Simulation summary

## IrCu<sub>8</sub> intermetallic (I4/mmm, no. 139), +0.75% uniaxial strain along [110]
r²SCAN results
unit cell dimension a: 7.641 Å
c-axis length: 3.647 Å
theoretical density: 10.93 g/cm3
average distance from each atom to its closest neighbor: 2.518 Å
smallest first-neighbour distance of iridium: 2.569 Å
maximum first-shell bond length around iridium: 2.589 Å

## gamma-TiAl (P4/mmm), -1% uniaxial strain along [001]
r²SCAN results
unit cell dimension a: 2.823 Å
c-axis length: 4.013 Å
theoretical density: 3.885 g/cm3
average distance from each atom to its closest neighbor: 2.823 Å
smallest first-neighbour distance of aluminum: 2.823 Å
maximum first-shell bond length around aluminum: 2.831 Å
observed: TiAl (tetragonal P4/mmm): a = 2.826, c = 4.074 Å (phase in multiphase Dy-doped Ti-Al alloy, XRD Rietveld refinement); unstrained TiAl (γ, L1_0, P4/mmm): density 3.837 g/cm³

## alpha-sodium cobalt oxide, +2% biaxial strain in the (0001) plane
GGA-PBEsol results
unit cell dimension a: 2.948 Å
c-axis length: 15.24 Å
theoretical density: 4.945 g/cm3
average distance from each atom to its closest neighbor: 2.042 Å
smallest first-neighbour distance of oxygen: 1.944 Å
maximum first-shell bond length around oxygen: 1.944 Å
observed: unstrained NaCoO2 (rhombohedral layered, R-3m): a = 2.888, c = 15.599 Å (300 K, hexagonal setting, powder XRD)

## beta-molybdenum digermanide (I4/mmm, no. 139), -0.8% uniaxial strain along [001]
r²SCAN results
unit cell dimension a: 3.324 Å
c-axis length: 8.125 Å
theoretical density: 8.921 g/cm3
average distance from each atom to its closest neighbor: 2.652 Å
smallest first-neighbour distance of germanium: 2.631 Å
maximum first-shell bond length around germanium: 2.752 Å
observed: unstrained MoGe2 (β, I4/mmm): a = 3.313, c = 8.195 Å (X-ray diffraction); unstrained MoGe2 (β, MoSi2 type, I4/mmm): density 8.91 g/cm³ (calculated from X-ray cell)

## ordered Hf<sub>0.75</sub>Ti<sub>0.25</sub>Se<sub>1.25</sub>Te<sub>0.75</sub> (P3m1, no. 156)
r²SCAN+rVV10 results
unit cell dimension a: 3.773 Å
c-axis length: 25.69 Å
theoretical density: 7.133 g/cm3
average distance from each atom to its closest neighbor: 2.710 Å

## Al3GaSb2Bi2 (Fmm2), -1% uniaxial strain along [010]
HSE06 results
unit cell dimension a: 8.844 Å
b lattice parameter: 8.753 Å
c-axis length: 12.58 Å
theoretical density: 5.541 g/cm3
average distance from each atom to its closest neighbor: 2.689 Å
smallest first-neighbour distance of aluminum: 2.676 Å

## cesium gold iodide Cs<sub>3</sub>Au<sub>2</sub>I (Immm, no. 71)
HSE06 results
unit cell dimension a: 5.357 Å
b lattice parameter: 7.619 Å
c-axis length: 16.11 Å
theoretical density: 4.645 g/cm3
average distance from each atom to its closest neighbor: 3.750 Å
smallest first-neighbour distance of cesium: 3.728 Å

## Ag2Ga2SSe3 (C2), +1.6% biaxial strain in the (001) plane
HSE06 results
unit cell dimension a: 12.54 Å
b lattice parameter: 6.100 Å
c-axis length: 5.831 Å
theoretical density: 5.272 g/cm3
average distance from each atom to its closest neighbor: 2.425 Å
smallest first-neighbour distance of gallium: 2.320 Å

## iron palladium carbide Fe<sub>3</sub>PdC (Pm-3m, no. 221)
r²SCAN results
unit cell dimension a: 3.867 Å
theoretical density: 8.210 g/cm3
average distance from each atom to its closest neighbor: 2.094 Å

## TiMoSiGe<sub>3</sub> (C2, no. 5), -1.5% biaxial strain in the (010) plane
r²SCAN results
unit cell dimension a: 4.770 Å
b lattice parameter: 8.751 Å
c-axis length: 4.883 Å
theoretical density: 7.277 g/cm3
average distance from each atom to its closest neighbor: 2.524 Å
smallest first-neighbour distance of silicon: 2.490 Å

## Rh<sub>3</sub>Pd intermetallic (I4/mmm, no. 139)
r²SCAN results
unit cell dimension a: 3.822 Å
c-axis length: 7.661 Å
theoretical density: 12.32 g/cm3
average distance from each atom to its closest neighbor: 2.703 Å

## ZnWO4 (P2/c)
HSE06 results
unit cell dimension a: 4.697 Å
b lattice parameter: 5.748 Å
c-axis length: 4.909 Å
theoretical density: 7.849 g/cm3
average distance from each atom to its closest neighbor: 1.862 Å
lattice parameter β (conventional cell): 90.79 deg
observed: a = 4.693, b = 5.721, c = 4.928 Å (diffraction, on the paper's own axes), density 7.8 g/cm³ (experimental density)

## PbZnTe2 (Cm)
rVV10 results
unit cell dimension a: 7.621 Å
b lattice parameter: 4.399 Å
c-axis length: 8.867 Å
theoretical density: 6.154 g/cm3
average distance from each atom to its closest neighbor: 2.810 Å
average distance from Te to its 3 nearest neighbors: 2.831 Å

## Ti<sub>2</sub>Ga intermetallic (I4/mmm, no. 139)
r²SCAN results
unit cell dimension a: 3.186 Å
c-axis length: 9.561 Å
theoretical density: 5.662 g/cm3
average distance from each atom to its closest neighbor: 2.746 Å

## Pb4SSe2Te (R3m)
r²SCAN results
unit cell dimension a: 4.395 Å
c-axis length: 43.01 Å
theoretical density: 7.936 g/cm3
average distance from each atom to its closest neighbor: 3.077 Å

## beryllium cadmium sulfide BeCd<sub>4</sub>S<sub>5</sub> (I-4, no. 82), at 1 GPa
r²SCAN results
unit cell dimension a: 8.876 Å
c-axis length: 5.666 Å
theoretical density: 4.605 g/cm3
average distance from each atom to its closest neighbor: 2.322 Å
smallest first-neighbour distance of beryllium: 2.125 Å
maximum first-shell bond length around beryllium: 2.125 Å

## AuAsO<sub>2</sub> (P2<sub>1</sub>/m, no. 11), +1.6% biaxial strain in the (001) plane
GGA-PBEsol results
unit cell dimension a: 6.216 Å
b lattice parameter: 3.110 Å
c-axis length: 6.604 Å
theoretical density: 8.610 g/cm3
average distance from each atom to its closest neighbor: 1.922 Å
smallest first-neighbour distance of gold: 2.042 Å

## ordered W<sub>0.75</sub>Mo<sub>0.25</sub> (Pm-3n, no. 223)
r²SCAN results
unit cell dimension a: 5.054 Å
theoretical density: 16.66 g/cm3
average distance from each atom to its closest neighbor: 2.601 Å

## potassium copper oxide KCuO (I4/mmm, no. 139), -3% biaxial strain in the (001) plane
HSE06 results
unit cell dimension a: 9.079 Å
c-axis length: 5.601 Å
theoretical density: 3.414 g/cm3
average distance from each atom to its closest neighbor: 2.086 Å
smallest first-neighbour distance of copper: 1.814 Å
maximum first-shell bond length around copper: 1.814 Å
observed: unstrained KCuO (I4/mmm): a = 9.35, c = 5.44 Å (diffraction); unstrained KCuO (KAgO type, I-4m2): density 3.27 g/cm³ (directly measured density)

## PtSn<sub>2</sub>S<sub>3</sub>Se<sub>3</sub> (P3m1, no. 156)
r²SCAN+D3(BJ) results
unit cell dimension a: 3.702 Å
c-axis length: 17.44 Å
theoretical density: 6.141 g/cm3
average distance from each atom to its closest neighbor: 2.562 Å
smallest first-neighbour distance of sulfur: 2.436 Å
maximum first-shell bond length around sulfur: 2.585 Å

## indium aluminum phosphide In<sub>6</sub>AlP<sub>7</sub> (I-4m2, no. 119)
r²SCAN results
unit cell dimension a: 4.131 Å
c-axis length: 40.90 Å
theoretical density: 4.437 g/cm3
average distance from each atom to its closest neighbor: 2.520 Å

## brownmillerite Sr2In2O5 (Ima2), -1% uniaxial strain along [001]
r²SCAN results
unit cell dimension a: 15.92 Å
b lattice parameter: 6.080 Å
c-axis length: 5.778 Å
theoretical density: 5.759 g/cm3
average distance from each atom to its closest neighbor: 2.162 Å
smallest first-neighbour distance of indium: 2.026 Å
observed: Sr2In2O5 (Ima2): a = 15.84, b = 6.049, c = 5.81 Å (diffraction, on the paper's own axes)

## Ta5Pd2 (I4/mmm)
r²SCAN results
unit cell dimension a: 3.285 Å
c-axis length: 22.15 Å
theoretical density: 15.53 g/cm3
average distance from each atom to its closest neighbor: 2.769 Å
smallest first-neighbour distance of palladium: 2.711 Å
maximum first-shell bond length around palladium: 3.285 Å

## SnCsF<sub>2</sub>Br (Cm, no. 8)
GGA-PBEsol results
unit cell dimension a: 7.022 Å
b lattice parameter: 7.132 Å
c-axis length: 6.022 Å
theoretical density: 4.130 g/cm3
average distance from each atom to its closest neighbor: 2.410 Å
lattice parameter β (conventional cell): 99.86 deg